| Compound | Space group | System | Method | Remark | Result | lab value |
|---|---|---|---|---|---|---|
| Zn3SSeTe | P3m1 | (11-20) biaxial strain, ε = +3% | DFT (PBE) | - | strain normal to the (11-20) plane -2.065 % | - |
| WSSe | P-6m2 | - | PW91 | doubtful | electron effective mass 0.44 m_e | - |
| GeTi3O8 | C222 | - | DFT (PBEsol) | - | volume 11.2 Å³/atom | - |
| MgH4As2O8 | P-1 | - | DFT (PBE) | - | density 2.739 g/cm³; mean distance to the nearest neighbour 1.349 Å; lattice constant a 5.536 Å; lattice constant b 8.446 Å; lattice constant c 9.086 Å; mean distance from the Mg site to its 8 nearest neighbours 2.497 Å | - |
| CoNi2Si6 | Immm | (001) biaxial strain, ε = -1.5% | GFN1-xTB (tight binding) | - | energy relative to the unstrained cell 3.145 meV/atom; mean in-plane stress, positive in tension -2.515 GPa | - |
| SrAl2ZrO6 | P4/mmm | - | PET-MAD-S 1.6+D3(BJ) (machine-learned potential) | - | volume 9.9 Å³/atom | - |
| MgCo4O5 | R3m | - | MACE-MPA-0 (machine-learned potential) | - | shear modulus (Hill average) 43.36 GPa; Young's modulus (Hill average) 118.1 GPa; elastic constant C11 218.4 GPa; elastic constant C12 117.8 GPa; elastic constant C13 96.30 GPa; elastic constant C33 224.0 GPa | - |
| MgHgSe2 | P-4m2 | - | DFT-LDA | - | density 5.949 g/cm³; mean distance to the nearest neighbour 2.568 Å; lattice constant a 4.267 Å; lattice constant c 5.869 Å; mean distance from the Mg site to its 4 nearest neighbours 2.547 Å | - |
| MnP-type nickel monosilicide | - | - | DFT-LDA | - | volume 11.5 Å³/atom | volume = 12.09 Å³/atom (diffraction) |
| GaAl6NAs6 | Cm | - | AM05 | - | electron effective mass 0.11 m_e | - |
| Bi3SbTe6 | Pm | uniaxial strain ε = -1.2% along [100] | rev-vdW-DF2 | - | volume 34.2 Å³/atom | - |
| Co3NiSi8 | C2/m | uniaxial strain ε = +1% along [100] | GFN1-xTB (tight binding) | - | volume 13.9 Å³/atom | - |
| Sr2HfNbO6 | P4/mmm | - | DFT (PBEsol) | - | bulk modulus 179 GPa | - |
| Ba3Al2Sn2 | Immm | +2.4% biaxial strain in the (001) plane, other dimensions held | PET-OMat-S (machine-learned potential) | - | energy relative to the unstrained cell 8.706 meV/atom; mean in-plane stress, positive in tension 1.545 GPa | - |
| W3Mo4 | R3m | - | DFT (PBEsol) | - | density of states within about 0.2 eV of the Fermi level 0.781 states/eV per atom | - |
| Sc2GaN3 | P-3m1 | (0001) biaxial strain, ε = +1% | DFT (PBEsol) | - | strain normal to the (0001) plane -0.477 % | - |
| molybdenum disulfide (MoS2) | - | ultrathin sheet, +0.8% in-plane biaxial strain | DFT (PBE) | - | energy relative to the unstrained cell 1.983 meV/atom; mean in-plane stress, positive in tension 1.329 N/m | - |
| RuNiCuAl | P4mm | uniaxial strain ε = -2% along [001] | DFT (PBEsol) | doubtful | uniaxial stress, positive in tension -2.619 GPa | - |
| WHfC2 | P-6m2 | - | DFT (PBEsol) | doubtful: it includes the strain energy of another functional's geometry | formation energy -0.28 eV/atom | - |
| V2MoRu3Si3 | Amm2 | - | BLYP | - | volume 14.6 Å³/atom | - |
| BeLa2Sb2Te | P-6m2 | - | rev-vdW-DF2 | - | electron effective mass 0.53 m_e | - |
| NbMoN2 | P-3m1 | -2% uniaxial strain along [0001] | revTPSS | - | computed band gap 0.00 eV | - |
| Ge3Si | P-4m2 | - | DFT (PBEsol) | - | elastic Debye temperature 398.0 K | - |
| AgInV2O6 | P4/mmm | P = 16 GPa | DFT (PBEsol) | - | magnetic moment 0.02 μB/atom | - |